{"compound": "wurtzite BP", "space_group": "P63mc", "system": "-2.4% uniaxial strain along [0001]", "method": "r2SCAN meta-GGA", "lattice constant a [Å]": 3.194, "lattice constant c [Å]": 5.169, "density [g/cm³]": 3.038, "mean distance to the nearest neighbour [Å]": 1.944, "shortest distance from B to its first shell of neighbours [Å]": 1.944, "longest distance from B to its first shell of neighbours [Å]": 1.952, "experimental value": "unstrained BP (sphalerite, F-43m): density 2.9 g/cm³ (low-temperature form)"}
{"compound": "Ga₂BP₃", "space_group": "#36", "system": "uniaxial [010] strain of -1.5%", "method": "r2SCAN meta-GGA", "lattice constant a [Å]": 10.93, "lattice constant b [Å]": 6.185, "lattice constant c [Å]": 5.959, "density [g/cm³]": 4.010, "mean distance to the nearest neighbour [Å]": 2.099, "shortest distance from P to its first shell of neighbours [Å]": 1.980}
{"compound": "Pb2Sn2Se3Te", "space_group": "Pmmm", "method": "r2SCAN meta-GGA", "lattice constant a [Å]": 4.364, "lattice constant b [Å]": 6.232, "lattice constant c [Å]": 8.721, "density [g/cm³]": 7.116, "mean distance to the nearest neighbour [Å]": 3.059, "mean distance from Se to its 6 nearest neighbours [Å]": 3.079}
{"compound": "Si₂GeSn", "space_group": "#25", "method": "r2SCAN meta-GGA", "lattice constant a [Å]": 4.051, "lattice constant b [Å]": 4.078, "lattice constant c [Å]": 11.64, "density [g/cm³]": 4.276, "mean distance to the nearest neighbour [Å]": 2.456}
{"compound": "HfSTe", "space_group": "#12", "method": "r²SCAN+rVV10", "lattice constant a [Å]": 13.65, "lattice constant b [Å]": 3.761, "lattice constant c [Å]": 6.541, "density [g/cm³]": 6.689, "mean distance to the nearest neighbour [Å]": 2.654, "β of the conventional cell [°]": 91.90}
{"compound": "manganese tetraboride", "space_group": "#58", "method": "DFT (PBEsol)", "lattice constant a [Å]": 4.566, "lattice constant b [Å]": 5.333, "lattice constant c [Å]": 2.918, "density [g/cm³]": 4.589, "mean distance to the nearest neighbour [Å]": 1.769, "experimental value": "MnB4 (monoclinic): density 4.45 g/cm³ (theoretical density from lattice)"}
{"compound": "LaCuAl₂Ga", "space_group": "#107", "system": "-3% (001) biaxial strain", "method": "r2SCAN meta-GGA", "lattice constant a [Å]": 4.113, "lattice constant c [Å]": 11.07, "density [g/cm³]": 5.780, "mean distance to the nearest neighbour [Å]": 2.600, "shortest distance from Al to its first shell of neighbours [Å]": 2.470, "longest distance from Al to its first shell of neighbours [Å]": 2.909}
{"compound": "Sn₄SiGe₃", "space_group": "#8", "method": "r2SCAN meta-GGA", "lattice constant a [Å]": 16.02, "lattice constant b [Å]": 4.301, "lattice constant c [Å]": 7.432, "density [g/cm³]": 5.276, "mean distance to the nearest neighbour [Å]": 2.539, "β of the conventional cell [°]": 117.6}
{"compound": "Mg₂AsP₇", "space_group": "#1", "method": "HSE06 hybrid DFT", "lattice constant a [Å]": 5.136, "lattice constant b [Å]": 5.200, "lattice constant c [Å]": 7.602, "density [g/cm³]": 2.814, "mean distance to the nearest neighbour [Å]": 2.278, "shortest distance from As to its first shell of neighbours [Å]": 2.291}
{"compound": "Cu₂InAlS₄", "space_group": "#121", "method": "r2SCAN meta-GGA", "lattice constant a [Å]": 5.416, "lattice constant c [Å]": 10.74, "density [g/cm³]": 4.188, "mean distance to the nearest neighbour [Å]": 2.306}
{"compound": "YCo₂B₂", "space_group": "#70", "method": "r2SCAN meta-GGA", "lattice constant a [Å]": 5.595, "lattice constant b [Å]": 8.654, "lattice constant c [Å]": 9.818, "density [g/cm³]": 6.382, "mean distance to the nearest neighbour [Å]": 2.113}
{"compound": "α-PbBiVO₅", "system": "external pressure of 2.5 GPa", "method": "DFT (PBEsol)", "remark": "doubtful", "lattice constant a [Å]": 5.546, "experimental value": "PbBiVO5 (P-1): a = 5.609, b = 7.111, c = 7.298 Å (298 K, X-ray and neutron diffraction, on the paper's own axes)"}
{"compound": "TiNbGaAl", "space_group": "#47", "system": "+2% (100) biaxial strain", "method": "r2SCAN meta-GGA", "lattice constant a [Å]": 3.795, "lattice constant b [Å]": 4.084, "lattice constant c [Å]": 4.170, "density [g/cm³]": 6.103, "mean distance to the nearest neighbour [Å]": 2.787, "shortest distance from Al to its first shell of neighbours [Å]": 2.787}
{"compound": "Ba₃Sb₂O₈", "space_group": "#166", "system": "+2.4% (0001) biaxial strain", "method": "HSE06 hybrid DFT", "lattice constant a [Å]": 6.253, "lattice constant c [Å]": 20.98, "density [g/cm³]": 5.494, "mean distance to the nearest neighbour [Å]": 2.038, "shortest distance from Sb to its first shell of neighbours [Å]": 1.860, "longest distance from Sb to its first shell of neighbours [Å]": 1.880}
{"compound": "IrNi₂InB", "space_group": "#123", "method": "r2SCAN meta-GGA", "lattice constant a [Å]": 3.946, "lattice constant c [Å]": 4.052, "density [g/cm³]": 11.45, "mean distance to the nearest neighbour [Å]": 2.147}
{"compound": "C40 chromium disilicide", "space_group": "#180", "method": "r2SCAN meta-GGA", "lattice constant a [Å]": 4.366, "lattice constant c [Å]": 6.316, "density [g/cm³]": 5.167, "mean distance to the nearest neighbour [Å]": 2.453, "shortest distance from Si to its first shell of neighbours [Å]": 2.452, "longest distance from Si to its first shell of neighbours [Å]": 2.525, "experimental value": "a = 4.43, c = 6.363 Å (polycrystal, 97% dense, powder XRD), density 5 g/cm³ (hexagonal, theoretical density)"}